{"compound": "marcasite iron(II) disulfide", "system": "(001) in-plane biaxial strain of +0.75%", "expt.": "unstrained FeS2 (Pnnm): highest zone-centre phonon 455 cm⁻¹ (Raman scattering)", "method": "r²SCAN", "remark": "without LO-TO splitting", "highest Γ-point phonon frequency [cm^-1]": 447}
{"compound": "SnPbGe3Si3", "space_group": "Pm", "method": "GAM", "remark": "without LO-TO splitting", "highest Γ-point phonon frequency [cm^-1]": 346}
{"compound": "VAu4", "space_group": "I4/mmm", "system": "(001) in-plane biaxial strain of -3%", "method": "r²SCAN", "remark": "without LO-TO splitting", "highest Γ-point phonon frequency [cm^-1]": 248}
{"compound": "Co2GaGe2", "space_group": "P-3m1", "method": "HSE06", "remark": "without LO-TO splitting", "highest Γ-point phonon frequency [cm^-1]": 318}
{"compound": "CaGeN", "space_group": "P4/nmm", "system": "uniaxial strain ε = +2% along [001]", "method": "HSE06", "remark": "without LO-TO splitting", "highest Γ-point phonon frequency [cm^-1]": 728}
{"compound": "Ru2GeO", "space_group": "R3m", "method": "MACE-MPA-0 (machine-learned potential)", "remark": "without LO-TO splitting", "highest Γ-point phonon frequency [cm^-1]": 276}
{"compound": "Sr2PtPd3", "space_group": "R-3m", "system": "+1.6% biaxial strain in the (10-10) plane, other dimensions held", "method": "PBEsol", "remark": "without LO-TO splitting", "highest Γ-point phonon frequency [cm^-1]": 205}
{"compound": "BaMg2P2", "space_group": "I4/mmm", "method": "PBEsol", "remark": "without LO-TO splitting", "highest Γ-point phonon frequency [cm^-1]": 345}
{"compound": "Ag2ZnSiS4", "space_group": "I-42m", "method": "vdW-DF2", "remark": "without LO-TO splitting", "highest Γ-point phonon frequency [cm^-1]": 451}
{"compound": "PtF2Br2", "space_group": "Cmmm", "method": "r2SCAN+D3(BJ)", "remark": "without LO-TO splitting", "highest Γ-point phonon frequency [cm^-1]": 559}
{"compound": "GaAlNP", "space_group": "R3m", "method": "r²SCAN", "remark": "without LO-TO splitting", "highest Γ-point phonon frequency [cm^-1]": 694}
{"compound": "ordered Sn0.5Ge0.5S0.25Se0.75", "space_group": "R3m", "system": "uniaxial strain ε = +0.75% along [11-20]", "method": "r²SCAN", "remark": "without LO-TO splitting", "highest Γ-point phonon frequency [cm^-1]": 239}
{"compound": "Ti2WNi", "space_group": "P4/mmm", "method": "HSE06", "remark": "without LO-TO splitting", "highest Γ-point phonon frequency [cm^-1]": 317}
{"compound": "FrCsAgGaCl6", "space_group": "F-43m", "system": "on the lattice of FrCsAgInCl6", "method": "r²SCAN", "remark": "without LO-TO splitting", "highest Γ-point phonon frequency [cm^-1]": 257}
{"compound": "Na2LiNbS4", "space_group": "P-42m", "method": "PET-OMat-S (machine-learned potential)", "remark": "without LO-TO splitting", "highest Γ-point phonon frequency [cm^-1]": 454}
{"compound": "Co2NiAl", "space_group": "P4/mmm", "system": "P = 6 GPa", "method": "EAM (force field)", "remark": "doubtful: it relaxed to a cell whose proportions differ from the given one's by over 8%; without LO-TO splitting", "highest Γ-point phonon frequency [cm^-1]": 357}
{"compound": "Cs3TaS2Se2", "space_group": "Fmm2", "system": "+2% biaxial strain in the (001) plane, other dimensions held", "method": "HSE06", "remark": "without LO-TO splitting", "highest Γ-point phonon frequency [cm^-1]": 435}
{"compound": "MgAg2SiSe4", "space_group": "I-4", "method": "HSE06", "remark": "without LO-TO splitting", "highest Γ-point phonon frequency [cm^-1]": 407}
{"compound": "Zr4W", "space_group": "I4/m", "method": "r²SCAN", "remark": "without LO-TO splitting", "highest Γ-point phonon frequency [cm^-1]": 195}
{"compound": "hafnium disulfide (HfS2)", "space_group": "I4/m", "expt.": "HfS2 (P-3m1): highest zone-centre phonon 338 cm⁻¹ (Raman at room temperature)", "method": "r²SCAN", "remark": "without LO-TO splitting", "highest Γ-point phonon frequency [cm^-1]": 400}
{"compound": "ordered Cd0.2Zn0.8Te", "space_group": "R3m", "method": "PET-OMAD-S (machine-learned potential)", "remark": "without LO-TO splitting", "highest Γ-point phonon frequency [cm^-1]": 198}
{"compound": "ordered Ga0.25Al0.75As", "space_group": "P3m1", "method": "r²SCAN", "remark": "without LO-TO splitting", "highest Γ-point phonon frequency [cm^-1]": 383}
{"compound": "WPd3Cu2", "space_group": "P4/mmm", "method": "PBEsol", "remark": "without LO-TO splitting", "highest Γ-point phonon frequency [cm^-1]": 240}
{"compound": "Sr2AlVO6", "space_group": "Fm-3m", "method": "PBEsol", "remark": "without LO-TO splitting", "highest Γ-point phonon frequency [cm^-1]": 802}
{"compound": "Tl2BaCd2O4", "space_group": "C2/m", "method": "HSE06", "remark": "without LO-TO splitting", "highest Γ-point phonon frequency [cm^-1]": 488}
{"compound": "HfNb2WP4", "space_group": "Pmm2", "method": "PBEsol", "remark": "without LO-TO splitting", "highest Γ-point phonon frequency [cm^-1]": 411}
{"compound": "La2PdZnAs2O2", "space_group": "P-4m2", "system": "+1.6% strain along [100], no Poisson relaxation", "method": "MACE-MPA-0 (machine-learned potential)", "remark": "without LO-TO splitting", "highest Γ-point phonon frequency [cm^-1]": 388}
{"compound": "Pt2CuAl", "space_group": "I4/mmm", "method": "r²SCAN", "remark": "without LO-TO splitting", "highest Γ-point phonon frequency [cm^-1]": 282}
{"compound": "ZrNbRu", "space_group": "I4mm", "method": "PBEsol", "remark": "without LO-TO splitting", "highest Γ-point phonon frequency [cm^-1]": 256}
{"compound": "WPt5", "space_group": "P-62m", "system": "uniaxial strain ε = +2% along [1-100]", "method": "SevenNet-0 (machine-learned potential)", "remark": "without LO-TO splitting", "highest Γ-point phonon frequency [cm^-1]": 126}
{"compound": "PbGe2Br6", "space_group": "C2/m", "method": "LDA", "remark": "doubtful: it relaxed to a cell whose proportions differ from the given one's by over 8%; without LO-TO splitting", "highest Γ-point phonon frequency [cm^-1]": 212}
{"compound": "ordered Mg0.4Hg0.4Zn0.2S", "space_group": "R3m", "system": "with the lattice vectors of Cd2Hg2ZnS5", "method": "PET-MAD-S 1.6 (machine-learned potential)", "remark": "without LO-TO splitting", "highest Γ-point phonon frequency [cm^-1]": 374}